Crystal  Space group  Theory  Result  expt.
RbFeBP2O8(OH)  #14  r2SCAN+U  maximum sphere-projected spin moment 4.04 μB; mean spin-splitting energy over the uppermost 1 eV of the occupied bands 0.013 eV; mean spin-splitting energy over the first 1 eV of the unoccupied bands 0.001 eV; min E(other magnetic orders) − min E(altermagnetic orders) 0.2 meV per magnetic atom  -
Gd3NbO7  Pc  DFT (r2SCAN)  maximum sphere-projected spin moment 6.86 μB; mean spin-splitting energy over the uppermost 1 eV of the occupied bands 0.022 eV; mean spin-splitting energy over the first 1 eV of the unoccupied bands 0.008 eV; min E(other magnetic orders) − min E(altermagnetic orders) 0.0 meV per magnetic atom  -
Cr2FeIr  #71  DFT (r2SCAN)  maximum sphere-projected spin moment 2.92 μB  -
Y2Co3NiP4  #115  DFT (r2SCAN)  maximum sphere-projected spin moment 1.17 μB  -
BaCoSiO4  #173  r2SCAN+U  maximum sphere-projected spin moment 2.50 μB; mean spin-splitting energy over the uppermost 1 eV of the occupied bands 0.009 eV; mean spin-splitting energy over the first 1 eV of the unoccupied bands 0.006 eV; min E(other magnetic orders) − min E(altermagnetic orders) 0.2 meV per magnetic atom  -
Y2FeCoGe2C  #8  DFT (r2SCAN)  maximum sphere-projected spin moment 1.62 μB  -
CoF2  #205  r2SCAN+U  maximum sphere-projected spin moment 2.66 μB; mean spin-splitting energy over the uppermost 1 eV of the occupied bands 0.026 eV; mean spin-splitting energy over the first 1 eV of the unoccupied bands 0.006 eV; min E(other magnetic orders) − min E(altermagnetic orders) 0.1 meV per magnetic atom  CoF2 (P42/mnm): ordered moment 2.57 μB (for Co, at a low temperature)
RbCaMnBr5  C2/c  r2SCAN+U+rVV10  maximum sphere-projected spin moment 4.43 μB  -
PuPb2  #141  DFT (r2SCAN)  maximum sphere-projected spin moment 5.33 μB; min E(other magnetic orders) − min E(altermagnetic orders) -26 meV per magnetic atom  -
CoGeTeO6  #163  r2SCAN+U  maximum sphere-projected spin moment 2.68 μB; mean spin-splitting energy over the uppermost 1 eV of the occupied bands 0.008 eV; mean spin-splitting energy over the first 1 eV of the unoccupied bands 0.003 eV; min E(other magnetic orders) − min E(altermagnetic orders) 1.8 meV per magnetic atom  -
Ba3NbV2O9  #8  r2SCAN+U  maximum sphere-projected spin moment 1.43 μB; min E(other magnetic orders) − min E(altermagnetic orders) -111 meV per magnetic atom  -
RbGdNiO3  #63  r2SCAN+U  maximum sphere-projected spin moment 6.85 μB; min E(other magnetic orders) − min E(altermagnetic orders) -10 meV per magnetic atom  -
Sc3Ti  P63/mmc  DFT (r2SCAN)  maximum sphere-projected spin moment 1.39 μB  -
KVP2S7  #5  DFT (r2SCAN)  maximum sphere-projected spin moment 1.70 μB  -
PuPd2Si2  #139  DFT (r2SCAN)  maximum sphere-projected spin moment 4.90 μB  -
CsKCuBr4  #11  r2SCAN+U+rVV10  maximum sphere-projected spin moment 0.49 μB  -
Mn3AlC  Pm-3m  DFT (r2SCAN)  maximum sphere-projected spin moment 2.96 μB  ordered moment 1.25 μB (perovskite type, for Mn)
Rb3Cd2PdF9  #164  DFT (r2SCAN)  maximum sphere-projected spin moment 1.40 μB  -
Ti4CoNiAs2  #6  DFT (r2SCAN)  maximum sphere-projected spin moment 0.60 μB  -
Mn2Pd3Zn  #10  DFT (r2SCAN)  maximum sphere-projected spin moment 4.11 μB  -
FeAl12  #204  DFT (r2SCAN)  maximum sphere-projected spin moment 1.53 μB  -
La2MoMnSi2C  Cm  DFT (r2SCAN)  maximum sphere-projected spin moment 2.85 μB  -
SrFeNiP2  #119  DFT (r2SCAN)  maximum sphere-projected spin moment 2.26 μB  -
Sc3Fe8Al  R3m  DFT (r2SCAN)  maximum sphere-projected spin moment 2.59 μB  -
Mn2Pd3Pt4  C2/m  DFT (r2SCAN)  maximum sphere-projected spin moment 4.10 μB  -
Gd2W2O9  #60  DFT (r2SCAN)  maximum sphere-projected spin moment 6.83 μB; min E(other magnetic orders) − min E(altermagnetic orders) 0.0 meV per magnetic atom  -
BaZnF6  #166  DFT (r2SCAN)  maximum sphere-projected spin moment 0.44 μB  -
Co2ZrIn  Fm-3m  DFT (r2SCAN)  maximum sphere-projected spin moment 1.46 μB  -
marcasite LiO2  #58  DFT (r2SCAN)  maximum sphere-projected spin moment 0.27 μB; min E(other magnetic orders) − min E(altermagnetic orders) -56 meV per magnetic atom  -
BaMgRu2O8  #147  DFT (r2SCAN)  maximum sphere-projected spin moment 0.80 μB  -
Ti8GaSi2  #12  DFT (r2SCAN)  maximum sphere-projected spin moment 0.67 μB  -
MnIn2F8  C2/m  r2SCAN+U  maximum sphere-projected spin moment 4.15 μB  -